Simulation summary

Q: What does MS2 give for YPt2Si2 (I4/mmm)?
A: The density of states within about 0.2 eV of the Fermi level is 0.581 states/eV per atom.

Q: What does r²SCAN give for a 2D sheet of ReSSe?
A: The density of states within about 0.2 eV of the Fermi level is 0.295 states/eV per atom.

Q: What does GGA-PBE give for MnFe2Pd3 (P4/mmm)?
A: The density of states within about 0.2 eV of the Fermi level is 0.727 states/eV per atom, the spin polarisation near the Fermi level is -59.76 % and the largest spin moment on one atom is 3.772 μB.

Q: What does LAK give for C4Hf3NZr2 (Cm) ((100) in-plane biaxial strain of -2%)?
A: The density of states within about 0.2 eV of the Fermi level is 0.137 states/eV per atom.

Task: estimate the r²SCAN result for Ti4C3N (Pm-3m).
Answer: density of states within about 0.2 eV of the Fermi level 0.201 states/eV per atom

Task: estimate the WC result for CoIr2NiSi4 (Pm) (at 12 gigapascals).
Answer: density of states within about 0.2 eV of the Fermi level 0.404 states/eV per atom

Task: estimate the MS2 result for AuIn4 (C2/m).
Answer: density of states within about 0.2 eV of the Fermi level 0.390 states/eV per atom

Task: estimate the DFT-LDA result for CuPtSn2 (Pnnm) ((001) in-plane biaxial strain of +3%).
Answer: density of states within about 0.2 eV of the Fermi level 0.386 states/eV per atom

Q: What does r²SCAN give for Co3RhRu2Ta2 (C2/m)?
A: The density of states within about 0.2 eV of the Fermi level is 0.855 states/eV per atom.

Task: estimate the DFT-LDA result for AlCu (P6_3/mmc).
Answer: density of states within about 0.2 eV of the Fermi level 0.429 states/eV per atom and mean Fermi velocity 9.517 10⁵ m/s

Task: estimate the DFT-LDA result for GeSiTaZr (Pmm2).
Answer: density of states within about 0.2 eV of the Fermi level 0.440 states/eV per atom

Q: What does GGA-PBE give for Ge2NiPt3Si2 (Pm) ((010) in-plane biaxial strain of +0.8%)?
A: The density of states within about 0.2 eV of the Fermi level is 0.305 states/eV per atom, the energy relative to the unstrained cell is 1.076 meV/atom and the mean in-plane stress, positive in tension is 1.402 GPa.

Task: estimate the optB88-vdW result for 1T-PtSe2 (P-3m1) ((0001) in-plane biaxial strain of -2%) (remark: doubtful: it relaxed to a cell whose proportions differ from the given one's by over 8%).
Answer: density of states within about 0.2 eV of the Fermi level 0.084 states/eV per atom, energy relative to the unstrained cell 7.521 meV/atom and mean in-plane stress, positive in tension -2.945 GPa

Task: estimate the DFT-LDA result for HfMg (P-6m2).
Answer: density of states within about 0.2 eV of the Fermi level 0.729 states/eV per atom and mean Fermi velocity 3.628 10⁵ m/s

Measurements on unstrained BFe (Pnma) find an ordered moment of 1.1 μB (for Fe, 4 K, magnetisation).
Task: estimate the GGA-PBEsol result for BFe (Pnma) ((001) in-plane biaxial strain of -0.5%).
Answer: density of states within about 0.2 eV of the Fermi level 0.792 states/eV per atom, spin polarisation near the Fermi level -77.70 %, largest spin moment on one atom 1.155 μB, energy relative to the unstrained cell 0.685 meV/atom and mean in-plane stress, positive in tension -2.715 GPa

Q: What does PBE+D3(BJ) give for Nb2SSe2Te (P3m1)?
A: The density of states within about 0.2 eV of the Fermi level is 1.015 states/eV per atom.

Task: estimate the LAK result for Ru (Im-3m).
Answer: density of states within about 0.2 eV of the Fermi level 1.701 states/eV per atom and mean Fermi velocity 4.124 10⁵ m/s

Q: What does DFT-LDA give for MgCu2-type Pd2Sr (fixed CaPd2 cell)?
A: The density of states within about 0.2 eV of the Fermi level is 0.487 states/eV per atom.

Task: estimate the GGA-PBEsol result for a sheet of NbSnTe4.
Answer: density of states within about 0.2 eV of the Fermi level 0.345 states/eV per atom

Task: estimate the MS2 result for ReSTe3V (P3m1).
Answer: density of states within about 0.2 eV of the Fermi level 0.935 states/eV per atom

Q: What does GGA-PBE give for HgN2Si (P3m1) ((11-20) in-plane biaxial strain of -2.4%) (remark: doubtful)?
A: The density of states within about 0.2 eV of the Fermi level is 0.057 states/eV per atom and the energy relative to the unstrained cell is 12.32 meV/atom.

Task: estimate the DFT-LDA result for N5Nb2Ti3 (Immm).
Answer: density of states within about 0.2 eV of the Fermi level 0.434 states/eV per atom

Task: estimate the SCAN result for TiMoRu2N2 (P4mm).
Answer: density of states within about 0.2 eV of the Fermi level 0.731 states/eV per atom

Task: estimate the r²SCAN result for Ta2TiCN2 (Pm).
Answer: density of states within about 0.2 eV of the Fermi level 0.339 states/eV per atom